{"formula": "BNbO4", "sg": "F-43m", "xc": "MACE-MPA-0 (machine-learned potential)", "remark": "without LO-TO splitting", "ω_max(Γ) [cm⁻¹]": 1034}
{"formula": "Pb2AlNbO6", "sg": "Fm-3m", "xc": "MACE-MPA-0 (machine-learned potential)", "remark": "without LO-TO splitting", "ω_max(Γ) [cm⁻¹]": 758}
{"formula": "LiSrAs", "sg": "P4/nmm", "xc": "DFT (r2SCAN)", "ΔHf [eV/atom]": -1.21}
{"formula": "NiRh2Zn3", "sg": "P4/mmm", "xc": "DFT (PBEsol)", "remark": "without LO-TO splitting", "ω_max(Γ) [cm⁻¹]": 240}
{"formula": "A15 Nb3Ge", "case": "uniaxial strain ε = -1.5% along [110]", "measured": "unstrained Nb3Ge (Pm-3n): volume 17.25 Å³/atom (diffraction)", "xc": "r²SCAN+SOC", "average volume per atom [Å^3/atom]": 17.0}
{"formula": "Cd3In2GaP3Se3", "sg": "Cm", "case": "at 1 GPa", "xc": "DFT (PBEsol)", "min. optical phonon freq. at Γ (imag. as negative) [cm⁻¹]": 41.58}
{"formula": "CdSiP2", "sg": "I-42d", "case": "+1% uniaxial strain along [100]", "xc": "r²SCAN+D3(BJ)", "average volume per atom [Å^3/atom]": 21.0}
{"formula": "ScIrGa5", "sg": "P4/mmm", "xc": "DFT (r2SCAN)", "remark": "doubtful", "min. optical phonon freq. at Γ (imag. as negative) [cm⁻¹]": 86.43}
{"formula": "ordered SrSe0.75S0.25", "sg": "Pm-3m", "xc": "DFT (PBEsol)", "electron effective mass [m₀]": 0.37}
{"formula": "WC-type HfS", "sg": "P-6m2", "xc": "RPA@r²SCAN", "ΔHf [eV/atom]": -1.71}
{"formula": "Ba4SbBiO", "sg": "I4mm", "xc": "SevenNet-0 (machine-learned potential)", "shear modulus (VRH average) [GPa]": 12.04, "Young's modulus E in the Hill approximation [GPa]": 31.98, "C11 [GPa]": 45.38, "C12 [GPa]": 21.85, "C13 [GPa]": 23.80, "C33 [GPa]": 48.84}
{"formula": "SiTeS", "sg": "I2_12_12_1", "xc": "DFT (PBEsol)", "harmonic mean of the directional hole effective masses [m₀]": 0.623, "shear modulus (VRH average) [GPa]": 14.96, "Young's modulus E in the Hill approximation [GPa]": 36.53, "maximum zone-centre vibrational frequency of the computational cell [cm⁻¹]": 499.8, "mixing enthalpy with respect to I-42d SiS2 and I-42d SiTe2 [meV per atom]": 32.28, "isotropic Poisson ratio (VRH)": 0.221}